Calculated properties

Crystal & Space group & System & Functional & Remark & Result & measured \\
\hline
tetragonal Ba3LaO4 & I4/mmm & - & SevenNet-l3i5 (machine-learned potential) & - & elastic stiffness constant C44 32.15 GPa; isotropic Poisson ratio (VRH) 0.315; isotropic aggregate VP 3.997 km s⁻¹; polycrystalline transverse sound velocity 2.076 km s⁻¹; Debye temperature (elastic) 249.3 K & - \\
Sr2Mg2GaSn & P21/m & - & PET-OMAD-S (machine-learned potential) & - & ΔHf -0.46 eV/atom & - \\
Zr2Cu2Si2AsP & P4mm & - & DFT (r2SCAN) & - & average DOS within approximately ±0.4 eV of the Fermi level 0.181 states/eV per atom & - \\
tetragonal MgPd2Zn & P4/mmm & - & DFT (PBEsol) & - & average DOS within approximately ±0.4 eV of the Fermi level 0.228 states/eV per atom; arithmetic mean of the Voigt and Reuss shear moduli 56.59 GPa; Young's modulus E in the Hill approximation 148.8 GPa; elastic stiffness constant C11 194.2 GPa; elastic stiffness constant C12 103.5 GPa; elastic stiffness constant C13 114.0 GPa & - \\
monoclinic V9Mo(110) surface & C2/m & 8.0 Å thick film & DFT (PBEsol) & - & electron work function 4.29 eV & - \\
triclinic In2Ga5P6As & P1 & neutral missing phosphorus atom (site 1 of 6), 42-atom simulation cell, with respect to the elemental phases & DFT (r2SCAN) & - & formation enthalpy 2.94 eV & - \\
rhombohedral HfSHBr & R3m & sheet, 2-layer stack & HSE06+D3 & doubtful: the result may have an error that comes from the set-up or the analysis & average electron effective mass 2.29 m₀ & - \\
CuAl8 & - & (100) film, about 8 Å thick ({110} on the underlying cubic axes), with Co for the outermost Al & DFT (PBEsol) & - & magnetic moment per atom 0.12 μB/atom & - \\
tetragonal BaAgIn6 & P4/mmm & neutral missing barium atom, 32-atom host supercell & DFT (r2SCAN) & - & average DOS within approximately ±0.4 eV of the Fermi level 0.335 states/eV per atom & - \\
tetragonal Ta2Co & I4/mcm & lead at the cobalt position, 1 out of 8 & PET-OMat-S (machine-learned potential) & - & substitution energy E_sub 3.15 eV & - \\
orthorhombic TiNiAl3 & Cmcm & - & DFT (r2SCAN) & doubtful: the cell and its end members may not have kept one structure & ΔH_mix relative to Ti2Al3 (I4/mmm) and Ni2Al3 (I4/mmm) 153.4 meV atom⁻¹ & - \\
CdHgSSe & Pmn21 & (100) surface, 4.2 Å film & hybrid DFT (HSE06) & - & electron affinity (EA) 3.67 eV & - \\
tetragonal Sc2ZnAl & P4/mmm & - & DFT (LDA) & - & average DOS within approximately ±0.4 eV of the Fermi level 0.629 states/eV per atom & - \\
monoclinic Co3Ag2Al & C2/m & - & WC & - & magnetic moment per atom 0.77 μB/atom & - \\
CaF2 & Fm-3m & - & DFT (PBEsol) & - & mean atomic volume 13.3 A^3/atom & volume 13.59 Å³/atom (diffraction) \\
In5Se6 & C2/m & Ga substituting for In (site 2 of 3), 1 in 15 & hybrid DFT (HSE06) & - & substitution energy E_sub 0.36 eV & - \\
orthorhombic BaO6Cl2(010) surface & Fdd2 & 13.3 Å thick film & DFT (PBEsol) & - & E_surf 0.18 J m-2 & - \\
LaAg2Sn2 & I4/mmm & (100) surface, 4.5 Å film & HSE12 & - & computed band-gap energy 0.00 eV & - \\
monoclinic VSnS4 & C2/m & - & r2SCAN+D3(BJ) & - & magnetic moment per atom 0.15 μB/atom & - \\
triclinic Ba2N2At & P-1 & - & optB88-vdW & - & average DOS within approximately ±0.4 eV of the Fermi level 0.395 states/eV per atom & - \\
rhombohedral CoPdNi2Te6 & R3 & manganese at the nickel position (next to 1 Pd and 6 Te), 1 out of 6 & PBEsol+DMFT & - & largest screened d-shell local moment in the paramagnetic phase 2.633 μB; largest instantaneous d-electron local moment 2.998 μB & - \\
tetragonal TaNi9Sb2 & P4/mmm & niobium at the tantalum position, 1 out of 4 & DFT (r2SCAN) & - & average DOS within approximately ±0.4 eV of the Fermi level 0.646 states/eV per atom & - \\
cubic BaY2O4 & Fd-3m & neutral yttrium interstitial, 28-atom host supercell & hybrid DFT (HSE06) & doubtful: a hybrid seldom loses a moment, so this one has probably kept a false state from its start & computed largest Eg near the Fermi energy 3.515 eV; computed gap between the highest occupied and lowest unoccupied levels 0.000 eV; net spin magnetic moment per cell 0.000 μB; maximum atom-resolved spin moment 0.009 μB & - \\
tetragonal Ta2Si & I4/mcm & cadmium at the silicon position, 1 out of 8 & BLYP & - & average DOS within approximately ±0.4 eV of the Fermi level 0.625 states/eV per atom & - \\